First-principles data

crystal & space group & method & volume [Å³ per atom] & observed \\
\hline
Zr$_{2}$RuPtSb$_{2}$ & I-42d & r2SCAN meta-GGA & 21.2 & - \\
Lu$_{3}$Ta$_{2}$O$_{9}$(OH) & P2$_{1}$/c & r2SCANh & 11.7 & - \\
MnCrS$_{2}$ & P-4m2 & r2SCAN meta-GGA & 20.6 & - \\
Sr3Cu2Fe2O5S2 & I4/mmm & r2SCAN meta-GGA & 14.4 & - \\
KGe$_{3}$NbO$_{9}$ & P-6c2 & r2SCAN+rVV10 & 15.2 & - \\
CaBe2Ge2-type SrPd$_{2}$Sb$_{2}$ & - & r2SCAN meta-GGA & 23.5 & - \\
Rb2TcOF4 & P4/mmm & r2SCAN meta-GGA & 18.9 & - \\
BaHg$_{3}$Tl & I-4m2 & r2SCAN meta-GGA & 30.0 & - \\
GeTe & Pnma & optB88-vdW & 28.1 & GeTe (Fm-3m): volume 27.16 Å³/atom (diffraction) \\
Na$_{4}$AgTeO$_{6}$ & C2/m & r2SCAN meta-GGA & 12.4 & - \\
Co$_{2}$PdPt & P4/mmm & r2SCAN meta-GGA & 13.3 & - \\
GaSCl & Pca2$_{1}$ & r2SCAN+rVV10 & 23.6 & - \\
NaOH·3H$_{2}$O & Cm & r2SCAN+rVV10 & 7.5 & - \\
Mg4MnO5 & I4/m & r2SCAN meta-GGA & 9.7 & - \\
CuNiS$_{6}$ & P2$_{1}$2$_{1}$2 & r2SCAN+rVV10 & 16.9 & - \\
GaSbO$_{4}$ & I4$_{1}$md & HSEsol & 10.5 & - \\
N2S3O2 & P21 & r2SCAN+D4 & 17.4 & - \\
orthorhombic CaPbO$_{3}$ & - & r2SCANh & 13.5 & - \\
Na$_{2}$H$_{2}$S$_{3}$O$_{10}$F$_{2}$ & P2$_{1}$2$_{1}$2 & r2SCAN+rVV10 & 13.4 & - \\
HfCO$_{4}$ & I4$_{1}$/amd & DFT (PBE) & 9.5 & - \\
ordered Mg$_{0.25}$Zn$_{0.75}$Te & P-43m & r2SCAN+rVV10 & 29.4 & - \\
NdBi$_{2}$O$_{4}$Br & P4/mmm & r2SCAN meta-GGA & 18.2 & volume 17.78 Å³/atom (diffraction) \\
Cs3Mn2F9 & C2 & r2SCAN+U+rVV10 & 18.2 & - \\
elpasolite Rb$_{2}$NaGdF$_{6}$ & - & DFT (PBE) & 18.8 & - \\